Calculations on SnSiGe2 in P3m1 with PBEsol+SOC yield a calculated Eg of 0.00 eV.

Calculations on hexagonal TiNbAlC in P63mc with PBEsol+SOC (remark: doubtful: it includes the strain energy of another functional's geometry) yield a formation enthalpy of -0.71 eV/atom.

Calculations on cubic Mn3Al in Fm-3m with DFT (r2SCAN) (remark: not the ground state; doubtful) yield a lowest zone-centre optic mode frequency (negative when imaginary) of 210.7 cm-1.

Calculations on cadmium telluride (CdTe) (-2% biaxial strain in the (111) plane) with hybrid DFT (HSE06) yield a calculated Eg of 1.52 eV. Experiment gives unstrained CdTe (F-43m) a band gap of 1.5 eV (bulk).

Calculations on trigonal RbNaZn2As2 in P-3m1 with PET-OMat-S (machine-learned potential) yield a formation enthalpy of -0.43 eV/atom.

With DFT-PBEsol, we obtain for monoclinic Ag4AuSn in C2 (-3.6% uniaxial strain along [001], other dimensions held) an electronic density of states near the Fermi level (within about 0.2 eV) of 0.265 states/eV per atom and a uniaxial normal stress (compression negative) of -7.003 GPa.

With DFT-PBEsol, we obtain for rhombohedral NaFeSe3 in R-3 a D_calc of 5.040 g/cm^3, an avg. NN distance rNN of 2.478 Å, a lattice parameter a of 6.645 Å, a c-axis length of 16.32 Å and an average distance from the Se site to its 2 nearest neighbors of 2.381 Å.

With AM05, we obtain for rhombohedral Sr2LiO2Br in R-3m a calculated Eg of 3.08 eV.

Calculations on ZrNbGa4 in F-43m with hybrid DFT (HSE06) yield a calculated Eg of 0.00 eV.

Calculations on LuInV2O8 in I-4m2 with DFT (r2SCAN) yield an ε∞ (isotropic average) of 4.335, a polarization-averaged long-wavelength refractive index of 2.082 and a birefringence n∥ − n⊥ relative to the optic axis of 0.158.

With HSE06+D3(BJ), we obtain for monoclinic iodine monochloride (ICl) in P21/c a formation enthalpy of -0.45 eV/atom. As measured, it has a formation enthalpy of -35 kJ/mol (monoclinic).

With DFT (r2SCAN), we obtain for cubic Fe3Ge in Fm-3m an electronic density of states near the Fermi level (within about 0.2 eV) of 0.785 states/eV per atom, a mean Fermi speed of 3.581 10⁵ m/s, a spin polarisation of the electronic states near the Fermi level of -51.27 % and a largest local magnetic moment (spin contribution) of 2.705 μB. In the lab, Fe3Ge (Pm-3m) shows an ordered moment of 2.2 μB (for Fe, by magnetisation measurements).

With DFT-PBEsol, we obtain for orthorhombic IrCoSi2 in Pmn21 an electronic density of states near the Fermi level (within about 0.2 eV) of 0.393 states/eV per atom, a Hill shear modulus of 103.2 GPa, a Hill-averaged Young's modulus of 268.1 GPa, a VRH Poisson's ratio of 0.298, a longitudinal sound velocity vl (polycrystalline) of 5.982 km/s and a transverse wave speed cT in a polycrystalline solid of 3.206 km/s.

Calculations on tetragonal Ba2PtH4 in I4/mmm with DFT-PBEsol yield an elastic stiffness coefficient c33 of 61.64 GPa, an elastic stiffness coefficient c44 of 8.74 GPa, a VRH Poisson's ratio of 0.324, a longitudinal sound velocity vl (polycrystalline) of 2.979 km/s, a transverse wave speed cT in a polycrystalline solid of 1.521 km/s and a ΘD (elastic) of 198.7 K.

Calculations on tetragonal CuGa2PSe2 in I-4m2 with PET-OMat-S (machine-learned potential) yield an elastic stiffness coefficient c44 of 44.51 GPa, a VRH Poisson's ratio of 0.279, a longitudinal sound velocity vl (polycrystalline) of 4.723 km/s, a transverse wave speed cT in a polycrystalline solid of 2.617 km/s and a ΘD (elastic) of 309.7 K.

Calculations on rhombohedral Pb3CdSnS5 in R3m with hybrid DFT (HSE06) yield a mean atomic volume of 24.8 A^3/atom.

Calculations on orthorhombic ordered W0.25Mo0.75 in Immm with PET-MAD-S 1.6 (machine-learned potential) yield a lowest zone-centre optic mode frequency (negative when imaginary) of 110.5 cm-1.

Calculations on tetragonal Sc4La in I4/m with DFT (r2SCAN) yield a formation enthalpy of 0.09 eV/atom.

With hybrid DFT (HSE06), we obtain for trigonal MgZn7S6Se2 in P3m1 (on the lattice of CdZn7S6Se2) a calculated Eg of 2.66 eV.

With MACE-MPA-0 (machine-learned potential), we obtain for monoclinic ordered Sr0.2Ca0.8O in C2/m (+0.8% biaxial strain in the (001) plane) a mean atomic volume of 15.0 A^3/atom.

Calculations on tetragonal Ti2TaAl5 in I4/mmm with SCAN+rVV10 yield an electronic density of states near the Fermi level (within about 0.2 eV) of 0.555 states/eV per atom.

With WC, we obtain for monoclinic Sr5Ca3N4Se in Cm (remark: doubtful: it includes the strain energy of another functional's geometry) a mixing energy relative to Ca8N4Se and Sr8N4Se in the F-43m structure of -21.18 meV per atom.

With HSEsol, we obtain for orthorhombic Zr3Al in Pmmn a calculated Eg of 0.00 eV. Measurements on Zr3Al (Pm-3m) find a band gap of 0 eV (a metal, no gap).

With DFT (r2SCAN), we obtain for trigonal Nb3AlCN in P-3m1 a D_calc of 6.916 g/cm^3, an avg. NN distance rNN of 2.301 Å, a lattice parameter a of 3.099 Å, a c-axis length of 19.16 Å and a mean distance between the Nb site and its first-shell neighbors of 2.195 Å.

With hybrid DFT (HSE06), we obtain for monoclinic ordered GeS0.5Te0.5 in Cm (+1% biaxial strain in the (100) plane) a calculated smallest direct gap of 1.085 eV, a strain-induced change in total energy of 1.198 meV per atom and an average in-plane normal stress (+ tensile, − compressive) of 0.823 GPa.

Calculations on Sr2LaNbO6 in I4/m with DFT-PBEsol yield a lowest zone-centre optic mode frequency (negative when imaginary) of -129.2 cm-1, an ε∞ (isotropic average) of 4.746, a polarization-averaged long-wavelength refractive index of 2.179 and a birefringence n∥ − n⊥ relative to the optic axis of 0.035.

With DFT-PBEsol, we obtain for rhombohedral calcium titanate (CaTiO3) in R-3 a Hill shear modulus of 63.16 GPa, a Hill-averaged Young's modulus of 165.8 GPa, an elastic stiffness coefficient c11 of 274.1 GPa, an elastic stiffness coefficient c12 of 133.9 GPa, an elastic stiffness coefficient c13 of 83.16 GPa and an elastic stiffness coefficient c33 of 206.7 GPa. In the lab, CaTiO3 (perovskite, Pnma) shows a shear modulus of 104 GPa.

Calculations on tetragonal NaAgTe in P4/nmm with hybrid DFT (HSE06) yield a calculated smallest direct gap of 1.227 eV.

Calculations on monoclinic In3Al3As4Sb2 in Cm with DFT (r2SCAN) yield a lattice parameter a of 15.86 Å, a unit cell dimension b of 4.260 Å, a c-axis length of 10.22 Å, a D_calc of 4.843 g/cm^3, an avg. NN distance rNN of 2.555 Å and an angle between the a and c axes of the conventional cell of 105.8 degrees.

With DD-r2SCANH, we obtain for Sr2TaNO3 in Cmcm a calculated Eg of 2.62 eV.

With PET-OMat-S (machine-learned potential), we obtain for trigonal Co2InGe2 in P-3m1 a bulk modulus B of 115 GPa.

Calculations on monoclinic PbMgCd2Zn2Se6 in Cm with HISS yield a mean atomic volume of 26.6 A^3/atom.